Simulation summary

According to BEEF-vdW, full-Heusler Co2FeSi has an average DOS within approximately ±0.4 eV of the Fermi level of 1.084 states/eV per atom, a near-EF spin polarization of -65.49 % and a highest spin moment of any atom of 2.818 Bohr magnetons. Experimentally, Co2FeSi (Fm-3m) has an ordered moment of 2.6 μB (L2_1 full Heusler, for Fe, 300 K, XMCD at L2).
At the OFR2 level, InSnBi in Pnma (+1% biaxial strain in the (010) plane) shows an average DOS within approximately ±0.4 eV of the Fermi level of 0.554 states/eV per atom.
According to TM, ordered CdS0.8Se0.2 in I4/m, No. 87 (+2% uniaxial strain along [001]) has an optical absorption threshold at 10 per micron of 2.590 eV, a reflectivity at 589 nm of 30.42 %, a refractive index at 589 nm of 3.451, an optical constant k at λ = 589 nm of 0.165, a refractive index at 193 nm of 1.510 and an optical constant k at λ = 193 nm of 1.840.
According to DFT (LDA), MnAs2Se2 in P-3m1, No. 164 has a net magnetization of 0.42 Bohr magnetons per atom.
According to LDA (VWN), Fe5Ni6Ge in Immm has a net magnetization of 1.30 Bohr magnetons per atom.
According to DFT (r2SCAN), Cu2MnSnS4 in Aem2 has a net magnetization of 0.60 Bohr magnetons per atom. When Cu2MnSnS4 (I-42m) is measured, the saturation moment per atom is 0.5875 μB (in a saturating field, 1.4 K, vibrating-sample magnetometry).
At the hybrid DFT (HSE06) level, MoTi2Se3Te3 in P3m1, No. 156 shows an average DOS within approximately ±0.2 eV of the Fermi level of 0.230 states/eV per atom.
According to hybrid DFT (HSE06), Ti2GaN in R-3m has a volume of 12.8 Å³ per atom.
At the DFT (PBEsol) level, V5Ge in Cmmm (remark: doubtful: the average over energy may be far from the value at the Fermi level itself, and can even change the other way) shows an average DOS within approximately ±0.2 eV of the Fermi level of 0.915 states/eV per atom.
At the r2SCAN+D3(BJ)-ATM level, C2H6S6 in P21/c, No. 14 shows a ΔHf of -0.01 eV per atom.
At the DFT (r2SCAN) level, BaLaFeTaO6 in I-4 (-0.8% uniaxial strain along [100]) shows a near-EF spin polarization of -100 %.
At the rVV10 level, Si4H8N2S2 in C2/c, No. 15 shows a theoretical Eg^dir of 3.199 eV.
According to MACE-MPA-0+D3(BJ) (machine-learned potential), Y4Bi2Se9 in P-1 has a GH of 17.88 GPa, a Young's modulus (Voigt–Reuss–Hill average) of 44.37 GPa and a Poisson's ratio νH in the Hill approximation of 0.241.
According to MACE-MPA-0 (machine-learned potential), BaAu2Si in P63/mmc, No. 194 (on the lattice of BaNi2Si) has a bulk elastic modulus of 168 GPa.
According to DFT (PBEsol), Pd7PbP2 in I4/mmm (+1.2% biaxial strain in the (001) plane) (remark: doubtful) has an average DOS within approximately ±0.2 eV of the Fermi level of 0.439 states/eV per atom.
According to hybrid DFT (HSE06), Ti2Te3 in R-3 has a volume of 24.6 Å³ per atom.
At the DFT (PBEsol) level, Ba2SrTi3O9 in Cm, No. 8 shows a theoretical band gap Eg of 2.08 eV.
At the hybrid DFT (HSE06) level, Mg4LaAl3 in P4/mmm, No. 123 (-3% biaxial strain in the (100) plane, other dimensions held) shows a theoretical band gap Eg of 0.00 eV.
According to DFT (r2SCAN), CuAl2-type In2Cu in I4/mcm has a ΔHf of -0.02 eV per atom.
At the PBE0 level, MgTlAlTe4 in I-4, No. 82 shows a theoretical Eg^dir of 2.117 eV.
According to DFT (LDA), Ti3MoAl2 in P-3m1 (+0.75% uniaxial strain along [0001]) (remark: doubtful: the average over energy may be far from the value at the Fermi level itself, and can even change the other way) has an average DOS within approximately ±0.2 eV of the Fermi level of 0.487 states/eV per atom.
At the DFT (r2SCAN) level, CrRh12Zn3 in P4/mmm, No. 123 (on the lattice of CrPt12Zn3) shows an average DOS within approximately ±0.4 eV of the Fermi level of 1.114 states/eV per atom, a near-EF spin polarization of 10.16 % and a highest spin moment of any atom of 2.781 Bohr magnetons.
According to HSE06+D3, neon in Fm-3m, No. 225 (at 4 GPa) (remark: doubtful: two programs disagree under rVV10) has a volume of 13.5 Å³ per atom.
At the PET-OMAD-S+D3(BJ) (machine-learned potential) level, BiAs7S12 in Pm, No. 6 (+1.6% biaxial strain in the (010) plane, other dimensions held) shows an elastic strain energy of 2.331 meV/atom and an average in-plane normal stress (+ tensile, − compressive) of 1.101 GPa.
According to DFT (r2SCAN), Sr2RhZn in Amm2, No. 38 has a volume of 28.3 Å³ per atom.
At the hybrid DFT (HSE06) level, FeNi2Ga in P4/mmm (at 7.5 GPa) shows a net magnetization of 0.99 Bohr magnetons per atom. Experimentally, FeNi2Ga (orthorhombic martensite) at ambient pressure has a saturation moment per atom of 0.792 μB (5 K).
At the HSE06+BSE level, SiGeO4 in I-4 (+1.8% shear strain between [100] and [001]) shows a binding energy E_bind of the lowest momentum-direct exciton of 1.472 eV and a refractive index at λ = 589 nm from the Bethe–Salpeter equation of 1.644.
According to DFT (LDA), Tl2HCl in P4/mmm, No. 123 (remark: without LO-TO splitting) has a highest phonon wavenumber at q = 0 (without LO–TO splitting) of 153 cm-1.
At the MS1 level, YFeB in P4/nmm shows a net magnetization of 0.54 Bohr magnetons per atom.
At the PBEsol+SOC level, Co4CuIn5 in P4/mmm, No. 123 shows a net magnetization of 0.14 Bohr magnetons per atom.
According to hybrid DFT (HSE06), cobalt metagermanate in R32, No. 155 has a highest spin moment of any atom of 2.655 Bohr magnetons. Experiment gives CoGeO3 (C2/c) an ordered moment of 2.86 μB (single crystal, for Co, 3 K, single-crystal neutron diffraction).
According to hybrid DFT (HSE06), C14H14PtO16 in P-1, No. 2 (remark: doubtful) has a hole effective mass (harmonic mean over directions) of 4.803 m₀.